Simulation summary

At the DFT-r2SCAN level, InAl₄N₂P₃ (R3m) shows a volume of 17 Å³/atom.
According to DFT-r2SCAN, In₂AlGaP₂As₂ (P1) has a volume of 24 Å³/atom.
According to PET-OMat-S (machine-learned potential), Co₃AsO₈ (R3̄m) has a volume of 11 Å³/atom.
According to rev-vdW-DF2, Ge₂Sn₂TeSSe₂ (Cm) has a volume of 26 Å³/atom.
According to r²SCAN+D3(BJ), carbon dioxide (Cmce) has a volume of 14 Å³/atom. As measured, CO2 (Pa-3) has a volume of 14.82 Å³/atom (150 K, diffraction).
According to PET-OMat-S (machine-learned potential), Ca₂YFe₃O₈ (P4/mmm) has a volume of 13 Å³/atom.
At the PET-OMat-S+D3(BJ) (machine-learned potential) level, C₅H₅Cl₃Ti (P2₁/m) (1 GPa) shows a volume of 13 Å³/atom. When C5H5Cl3Ti (P21/m) at ambient pressure is measured, the volume is 14.71 Å³/atom (296 K, diffraction).
At the PET-MAD-S 1.6 (machine-learned potential) level, RbLiPbF₆ (P312) shows a volume of 18 Å³/atom.
At the SCAN level, W2RuNi (P4/mmm) shows a volume of 14 Å³/atom.
According to MACE-MPA-0 (machine-learned potential), InFeRh₄Al₂ (P4/mmm) (remark: not the ground state) has a volume of 14 Å³/atom.
At the MACE-MPA-0 (machine-learned potential) level, Mg₄Pt₂GaSn (P6̄m2) shows a volume of 19 Å³/atom.
According to SevenNet-l3i5 (machine-learned potential), Ag₃Cu₃Al (R3m) has a volume of 15 Å³/atom.